Compound & Symmetry & Case & Theory & Remark & Result & experiment \\
\hline
CaHg₂Cd₂O₄(OH)Cl & R3̄m & (0001) surface plane & HSE06, as a correction to r2SCAN+rVV10 & - & IP (HSE06) 8.67 eV; E_vac − E_CBM (HSE06, most stable face) 6.11 eV & - \\
LiMgSn2Ta3WO16 & P-421m & (001) surface & HSE06, as a correction to r2SCAN & - & IP (HSE06) 7.67 eV; electron affinity (EA) from the HSE06 hybrid functional 3.18 eV & - \\
Ge₁₁Se₂₀F₄ & P4̄ & (001) surface plane & HSE06, as a correction to r2SCAN+rVV10 & - & IP (HSE06) 7.78 eV; electron affinity (EA) from the HSE06 hybrid functional 5.27 eV & - \\
MoB₆O₁₂ & R3̄ & (0001) surface plane & HSE06, as a correction to r2SCAN+rVV10 & - & IP (HSE06) 8.82 eV; E_vac − E_CBM (HSE06, most stable face) 4.89 eV & - \\
Bi₆CdO₄(PO₄)₄ & P1̄ & (001) surface plane, against: InP & HSE06, as a correction to r2SCAN & about 1.3 eV more on a face of like energy & IP (HSE06) 6.57 eV; electron affinity (EA) from the HSE06 hybrid functional 1.69 eV & - \\
LiCa₂Mg₁₂Ni₄AlO₂₀ & P1̄ & (001) surface plane & HSE06, as a correction to r2SCAN+U+rVV10 & - & IP (HSE06) 4.75 eV; electron affinity (EA) from the HSE06 hybrid functional -0.20 eV & - \\
ordered Ge₀.₀₆₂₅Si₀.₉₃₇₅C & Pm & (010) surface plane & HSE06, as a correction to r2SCAN+rVV10 & - & IP (HSE06) 6.21 eV; electron affinity (EA) from the HSE06 hybrid functional 3.22 eV & - \\
ordered In₀.₅Al₀.₅F₃ & R3̄ & (011̄2) surface plane & HSE06, as a correction to r2SCAN+rVV10 & about 0.5 eV less on a face of like energy & IP (HSE06) 12.41 eV; E_vac − E_CBM (HSE06, most stable face) 4.66 eV & - \\
layered trirutile LiNbMoO₆ & - & (110) surface plane & HSE06, with the vacuum from r2SCAN+rVV10 & - & IP (HSE06) 8.37 eV; electron affinity (EA) from the HSE06 hybrid functional 4.88 eV & - \\
GaSn4I6Br3Cl4 & P-3 & (0001) surface & HSE06, as a correction to r2SCAN+rVV10 & - & IP (HSE06) 8.18 eV & - \\
NiPS3 & C2/m & (001) surface & HSE06, as a correction to r2SCAN+rVV10 & - & IP (HSE06) 6.78 eV; E_vac − E_CBM (HSE06, most stable face) 3.84 eV & NiPS3 (C2/m): ionisation energy 6.2 eV (UV photoelectron spectroscopy) \\
Ca₄MgSn₅F₃₀ & P1̄ & (2̄11) surface plane, against: CdTe & HSE06, as a correction to r2SCAN+rVV10 & - & IP (HSE06) 11.45 eV; electron affinity (EA) from the HSE06 hybrid functional 3.78 eV & - \\
LaIrO₃ & Pnma & (201) surface plane & HSE06, as a correction to r2SCAN+rVV10 & about 1.0 eV more on a face of like energy & IP (HSE06) 3.94 eV; E_vac − E_CBM (HSE06, most stable face) 1.61 eV & - \\
Rb₃Li₂SiAs₃ & C2/m & (001) surface plane & HSE06, as a correction to r2SCAN+rVV10 & - & IP (HSE06) 1.74 eV; E_vac − E_CBM (HSE06, most stable face) -0.25 eV & - \\
Ag2CdSiTe3S & Cm & (221) surface & HSE06, as a correction to r2SCAN+rVV10 & a learned potential puts a cut that couldn't be used 0.07 J/m² lower & IP (HSE06) 5.45 eV; electron affinity (EA) from the HSE06 hybrid functional 4.15 eV & - \\
VSbO₅ & P2₁/c & (100) surface plane & HSE06, with the vacuum from r2SCAN+rVV10 & - & IP (HSE06) 10.04 eV; electron affinity (EA) from the HSE06 hybrid functional 7.46 eV & - \\